| Crystal | Space group | System | Method | Remark | Volume [A^3/atom] | experimental value |
|---|---|---|---|---|---|---|
| AgCu2Au | P3m1 | - | DFT-PBEsol | - | 14 | - |
| Ni2GeSi | P4/mmm | - | AM05 | doubtful: it relaxed to a cell whose proportions differ from the given one's by over 8% | 12 | - |
| α-PbO2-type MgH2 | - | (001) biaxial strain, ε = -2% | DFT-PBE | - | 10 | unstrained MgH2 (P42/mnm): volume 10.27 Å³/atom (diffraction) |
| Fe5Co2 | Fmmm | (001) biaxial strain, ε = +1.2% | PET-OMat-S (machine-learned potential) | - | 12 | - |
| ordered Ge0.3Si0.7 | Cm | - | Tersoff (force field) | - | 21 | - |
| BiFe2AlO6 | R3 | - | DFT-PBE | - | 11 | - |
| Pb2SnTiO6 | R3m | - | DFT-PBEsol | - | 13 | - |
| Pb3ZrNb2O9 | P4mm | +0.8% uniaxial strain along [001] | DFT-PBEsol | - | 14 | - |
| W3MoS4Se4 | P3m1 | uniaxially strained by +1.2% along [1-100] | PBE+D3(BJ) | - | 19 | - |
| LaNaO2 | R-3m | - | PET-OMAD-S (machine-learned potential) | - | 20 | - |
| TiGeC2 | P3m1 | - | SevenNet-l3i5 (machine-learned potential) | - | 13 | - |
| MnRhNiSn | F-43m | - | DFT-PBEsol | - | 14 | - |
| SnGe3Si2N8 | Pm | (001) biaxial strain, ε = +0.5% | DFT (LDA) | - | 12 | - |
| fluorite-type BaCl2 | - | - | PET-MAD-S 1.6 (machine-learned potential) | - | 33 | volume 32.95 Å³/atom (diffraction) |
| Cu5Zn8 | I-43m | (001) biaxial strain, ε = +0.5% | PET-OMat-S (machine-learned potential) | - | 13 | unstrained Cu5Zn8 (I-43m): volume 13.46 Å³/atom (diffraction) |
| TaAl | Cmmm | - | WC | - | 16 | - |